Computed values

SG4 run on body-centered cubic Nb, +2% biaxial strain in the (001) plane finished: average DOS within approximately ±0.2 eV of the Fermi level = 1.531 states/eV per atom, mean magnitude of the group velocity on the Fermi surface = 5.448 10⁵ m/s, directionally averaged bare plasma frequency = 9.165 eV, ω_p (basal plane) = 9.015 eV, c-axis unscreened plasma energy = 9.459 eV, ρ × λ (directional average) = 3.923 10⁻¹⁶ Ω m²; vs expt.: unstrained Nb (Im-3m): plasma energy = 7.21 eV (from infrared Drude fit, optical), product of resistivity and mean free path = 3.72 10⁻¹⁶ Ω m² (the material constant of Mayadas et al.)
r2SCAN-L run on SrCaPb2TeS3 (space group Pm) finished: ΔE_f = -1.4 eV/atom
DFT (PBEsol) run on Fe7Pd (space group #229) finished: elastic stiffness c44 = 121.0 GPa, largest on-site spin moment = 2.695 μB, ν_VRH = 0.303, aggregate compressional wave velocity V_P = 5.858 km s⁻¹, polycrystalline shear wave velocity = 3.114 km s⁻¹, Θ_D (elastic) = 455.0 K
GFN1-xTB (tight binding) run on TiSi4C5 (space group #82) finished: calculated band gap = 1.2 eV
PET-MAD-S 1.6 (machine-learned potential) run on Pb5SSe2Te2 (space group #160) finished: VRH shear modulus G = 22.25 GPa, Young's modulus (Voigt–Reuss–Hill average) = 57.26 GPa, ν_VRH = 0.287, aggregate compressional wave velocity V_P = 3.070 km s⁻¹, polycrystalline shear wave velocity = 1.678 km s⁻¹, Θ_D (elastic) = 177.1 K
DFT-LDA run on Cs4AuCuAs2 (space group C2/m), -0.75% uniaxial strain along [100] finished: calculated minimum direct band gap = 0.895 eV
hybrid DFT (HSE06) run on Cs3Ta2NbO9 (space group #65) finished: ΔE_f = -2.4 eV/atom
PET-OMat-S (machine-learned potential) run on MgCdSc8Zr2 (space group I4/mmm) finished: mean atomic volume = 24 Å3/atom
DFT (r2SCAN) run on In2AlGaN3As (space group Cm) finished: a-axis length = 13.33 angstrom, unit cell dimension b = 3.406 angstrom, cell parameter along the c axis = 6.190 angstrom, crystallographic density D_x = 5.835 g/cc, nearest-neighbor distance averaged over all atoms = 2.063 angstrom, lattice angle β of the conventional cell = 116.2 deg
DFT (r2SCAN) run on Ta8MnMo (space group #2), at 5 GPa finished: mean atomic volume = 17 Å3/atom
hybrid DFT (HSE06) run on wurtzite MgSe (space group #186) finished: calculated minimum direct band gap = 3.668 eV; vs expt.: MgSe (zinc blende, F-43m): band gap = 4.05 eV (300 K)
DFT (r2SCAN) run on Mg3Zn2S3Se2 (space group #160) finished: harmonic mean of the directional hole effective masses = 0.479 mₑ
DFT (PBEsol) run on V2CGe (space group #12) finished: ΔE_f = -0.5 eV/atom
MS1 run on ScAu5 (space group #216) finished: mean atomic volume = 18 Å3/atom
DFT (PBEsol) run on BaAg2SnS2Se2 (space group #5), +1% biaxial strain in the (001) plane finished: wavenumber of the lowest-lying optical phonon at the Brillouin zone centre (negative if imaginary) = 34.09 cm-1
hybrid DFT (HSE06) run on Li2CuBiS4 (space group I-42m) finished: elastic stiffness c44 = 22.39 GPa, frequency of the highest optical mode at Γ in the computed cell = 376.4 cm-1, ν_VRH = 0.305, aggregate compressional wave velocity V_P = 4.041 km s⁻¹, polycrystalline shear wave velocity = 2.139 km s⁻¹, Θ_D (elastic) = 256.1 K
DFT (PBEsol) run on Ir3WO8 (space group #71) finished: mean atomic volume = 11 Å3/atom
TPSS run on HfZrMo4 (space group #216) finished: mean atomic volume = 18 Å3/atom
PBEsol0 run on Ca4ZnCdAs4 (space group #8) finished: calculated minimum direct band gap = 2.205 eV
rSCAN run on SrCuSi3 (space group #107) finished: ΔE_f = -0.3 eV/atom
TASK run on CsInS2 (space group #166) (remark: doubtful) finished: harmonic mean of the directional hole effective masses = 0.818 mₑ
PBE0 run on Mg2SiO4 (space group #36), at 5 GPa finished: calculated minimum direct band gap = 7.827 eV; vs expt.: Mg2SiO4 (forsterite, Pnma) at ambient pressure: band gap = 8.8 eV (298 K, approximate value)
DFT (r2SCAN) run on zinc blende BeSe (space group #216), +3% shear strain between [001] and [110] (remark: without LO-TO splitting) finished: ω_max(Γ) = 506 cm-1; vs expt.: BeSe (F-43m): highest zone-centre phonon = 501 cm⁻¹ (film, Raman scattering)
hybrid DFT (HSE06) run on ScZrRhCu (space group F-43m) finished: elastic stiffness c44 = 46.51 GPa, ν_VRH = 0.353, aggregate compressional wave velocity V_P = 5.164 km s⁻¹, polycrystalline shear wave velocity = 2.459 km s⁻¹, Θ_D (elastic) = 318.7 K